1. In2PbBr2I2 (space group C2/m), +0.8% biaxial strain in the (100) plane: M05 theoretical min. direct gap 3.126 eV
2. Ba2PtAgN (space group P4/mmm): r²SCAN mean atomic volume 25.8 Å3/atom
3. ordered In0.2Ga0.8As (space group Imm2): r2SCAN+D3(BJ)-ATM me* 0.04 mₑ
4. PbSnSe2 (space group R3m): HSE06 theoretical min. direct gap 1.333 eV
5. GeSi5 (space group Imm2), +3% uniaxial strain along [001], other dimensions held: PBEsol average nearest-neighbor distance ⟨dNN⟩ 2.380 Å, shortest Ge–neighbor distance in the first coordination shell 2.413 Å, maximum first-shell Ge–neighbour separation r_max 2.425 Å
6. InSbSe3 (space group Cmc21), +3% uniaxial strain along [100]: r2SCAN+D3(BJ) a 4.070 Å, b-axis length 19.55 Å, lattice parameter c 6.733 Å, volumetric mass density 5.870 g cm⁻³, average nearest-neighbor distance ⟨dNN⟩ 2.731 Å, shortest Se–neighbor distance in the first coordination shell 2.667 Å; vs experiment: unstrained InSbSe3 (α, orthorhombic): density = 6.11 g/cm³ (calculated from lattice parameters)
7. SrAl4 (space group I4/mmm): AM05 (remark: doubtful) N(E) within ~0.2 eV of EF 0.404 states/eV per atom
8. ScPdSn (space group P63mc): WC (remark: doubtful: it includes the strain energy of another functional's geometry) E_form -0.87 eV/atom
9. ZnTlAlSe2STe (space group P1): PBEsol hole effective mass (harmonic mean over directions) 0.204 mₑ, arithmetic mean of the Voigt and Reuss shear moduli 18.49 GPa, E_VRH 47.44 GPa, highest Gamma-point phonon wavenumber of the calculated cell 404.2 1/cm, enthalpy of mixing ΔH_mix from the P1 end members ZnTlAlSe3Te and ZnTlAlS3Te -1.485 meV/atom, Poisson's ratio (Hill) 0.283
10. Ca2TaNO3 (space group Cmcm): HSE06 theoretical band gap 2.03 eV
11. Mo2IrNi (space group P4/mmm): PBEsol N(E) within ~0.2 eV of EF 0.730 states/eV per atom, mean Fermi speed 4.040 10⁵ m/s, arithmetic mean of the Voigt and Reuss shear moduli 143.7 GPa, E_VRH 371.6 GPa, C11 401.3 GPa, C12 262.1 GPa
12. K2PtS2 (space group Cmc21): rev-vdW-DF2 E_form -1.02 eV/atom
13. K2Tl3InBr6 (space group C2): r²SCAN mean bond length at the Tl site for 6-fold coordination 3.344 Å, mean bond length at the In site for 6-fold coordination 3.329 Å
14. Sr6ZrO8 (space group Fm-3m): PBEsol mean atomic volume 17.1 Å3/atom
15. In2Al3As4Sb (space group Cm): PBEsol lowest zone-centre optic mode frequency (negative when imaginary) 48.06 1/cm
16. KNa2PO3S (space group Cm), -1.5% biaxial strain in the (001) plane, other dimensions held: r²SCAN strain energy 1.839 meV/atom, avg. in-plane stress (+ = tension) -1.246 GPa
17. CsCaP (space group P4/nmm), -1% biaxial strain in the (001) plane: r2SCAN+D4 mean atomic volume 34.2 Å3/atom
18. CdO (space group Pm-3m): TPSS N(E) within ~0.2 eV of EF 0.303 states/eV per atom, mean Fermi speed 1.516 10⁵ m/s
19. PtTeBr2 (space group P21/m): r2SCAN+rVV10 (remark: without LO-TO splitting) maximum zone-center phonon frequency (no LO-TO splitting) 221 1/cm
20. BaScSiF (space group P4/nmm), +0.75% biaxial strain in the (100) plane: HISS mean atomic volume 25.4 Å3/atom
21. Zn4Si3GeN8 (space group P1), at 6 GPa: r²SCAN a 5.018 Å, b-axis length 5.237 Å, lattice parameter c 6.239 Å, volumetric mass density 5.372 g cm⁻³, average nearest-neighbor distance ⟨dNN⟩ 1.806 Å, shortest Si–neighbor distance in the first coordination shell 1.727 Å
22. ScNi5 (space group F-43m), +0.8% biaxial strain in the (111) plane: PET-OMAD-S (machine-learned potential) strain energy 1.572 meV/atom, avg. in-plane stress (+ = tension) 2.573 GPa
23. ScCu2AlO4 (space group P-3m1): PBEsol static dielectric constant ε0 11.5
24. CrZrAs2 (space group P-3m1): PBEsol N(E) within ~0.4 eV of EF 0.500 states/eV per atom, arithmetic mean of the Voigt and Reuss shear moduli 70.40 GPa, E_VRH 177.0 GPa, C11 176.8 GPa, C12 78.80 GPa, C13 96.09 GPa
25. TiAs (space group P63/mmc): r2SCAN-L theoretical band gap 0.00 eV
26. Mn6Se4TeS (space group Cm): PBEsol theoretical band gap 0.00 eV
27. D022 VPd3 (space group I4/mmm): vdW-DF2 mean atomic volume 16.0 Å3/atom; vs experiment: volume = 14.34 Å³/atom (diffraction)
28. LuMoO4Cl (space group P-1): HSE06 theoretical band gap 4.11 eV
29. MgCdO2 (space group R-3m), -1% biaxial strain in the (0001) plane: r²SCAN theoretical min. direct gap 2.475 eV
30. ordered GeSe1.5S0.5 (space group Fmm2): PET-OMAD-S (machine-learned potential) (remark: without LO-TO splitting) maximum zone-center phonon frequency (no LO-TO splitting) 331 1/cm
31. Pb2Mn2S3Te (space group Pm): optPBE-vdW theoretical min. direct gap 1.099 eV
32. TaAlIr3 (space group Cmcm): PBEsol N(E) within ~0.2 eV of EF 0.461 states/eV per atom, arithmetic mean of the Voigt and Reuss shear moduli 98.33 GPa, E_VRH 264.2 GPa, Poisson's ratio (Hill) 0.343, polycrystalline P-wave velocity 4.828 km/s, polycrystalline shear wave velocity 2.359 km/s